Simulation summary

crystal  symmetry  case  method  result  expt.
bismuth gallium oxide (BiGaO3)  P63/mmc  -  DFT (LDA)  mean electron mass 0.31 electron masses  -
titanium iridium oxide (TiIrO4)  Cmmm  +0.5% axial strain in the [001] direction  DFT-PBEsol  lattice constant a 6.401 Å; lattice constant b 6.435 Å; lattice constant c 3.075 Å; density 7.972 g/cm³; mean distance to the nearest neighbour 1.970 Å; shortest distance from Ir to its first shell of neighbours 1.969 Å  -
ordered GeS0.5Te0.5  R-3m  -  DFT (LDA)  bulk modulus 66 GPa  -
lithium beryllium phosphide (LiBeP)  P4/nmm  -  WC  volume 12.9 Å³ per atom  volume = 13.15 Å³/atom (diffraction)